{"formula": "Cd3HgS2Te2", "sg": "P3m1", "xc": "SevenNet-l3i5 (machine-learned potential)", "V/N [Å3/atom]": 31}
{"formula": "antiperovskite InTi3N", "case": "(001) biaxial strain, ε∥ = +2%, ε⊥ = 0", "xc": "hybrid DFT (HSE06)", "E_strain [meV per atom]": 6.398, "average in-plane stress (σxx + σyy)/2 (tensile > 0) [GPa]": 5.096}
{"formula": "RbPbSbBr4Cl2", "sg": "C2", "xc": "DFT-PBEsol", "effective mass of electrons [m0]": 0.64}
{"formula": "AlGaN2", "sg": "R-3m", "case": "pressurized to 8 GPa", "xc": "DFT-PBEsol", "V/N [Å3/atom]": 9}
{"formula": "AlSc2LaN4", "sg": "Pmmm", "xc": "hybrid DFT (HSE06)", "effective mass of electrons [m0]": 0.30}
{"formula": "CdZnSb4", "sg": "Pc", "xc": "PET-OMat-S (machine-learned potential)", "Hill shear modulus [GPa]": 16.14, "aggregate Young's modulus Y (VRH) [GPa]": 41.62, "maximum phonon frequency at Γ (simulation cell) [cm⁻¹]": 179.4, "energy of mixing ΔE_mix (reference states: ZnSb2 and CdSb2, both in space group Pna21) [meV per atom]": 4.256, "Poisson's ratio (Voigt–Reuss–Hill average)": 0.289, "longitudinal acoustic velocity (polycrystalline average) [km/s]": 3.212}
{"formula": "Ga4N2PAs", "sg": "Pmm2", "xc": "hybrid DFT (HSE06)", "remark": "doubtful: it includes the strain energy of another functional's geometry", "enthalpy of formation [eV atom⁻¹]": -0.2}
{"formula": "Ga4AlAs2Bi3", "sg": "Imm2", "case": "in the unit cell of Ga4AlAs2Sb3", "xc": "HISS", "remark": "doubtful", "calculated Eg^dir [eV]": 0.277}
{"formula": "CaAu2", "sg": "Imma", "xc": "SG4", "V/N [Å3/atom]": 22, "observed": "volume 21.88 Å³/atom (diffraction)"}
{"formula": "RhPtSi", "sg": "F-43m", "xc": "hybrid DFT (HSE06)", "density of states N(E) averaged over approximately EF ± 0.2 eV [states/eV per atom]": 0.256, "Fermi-surface average of vF [10⁵ m/s]": 11.50}
{"formula": "rhombohedral BaBiO3", "sg": "R-3", "case": "+1.5% biaxial strain in the (11-20) plane", "xc": "DFT (r2SCAN)", "remark": "doubtful: the cells may differ in a second way, such as a distortion that only some of them made, so their differences needn't come from the stated change", "calculated VBM–CBM gap [eV]": 0.3}
{"formula": "In5N2PAs2", "sg": "R3m", "case": "(0001)-plane biaxial strain: +2.4%", "xc": "DFT-PBEsol", "lowest optical phonon frequency at Γ (imaginary shown as negative) [cm⁻¹]": 32.31}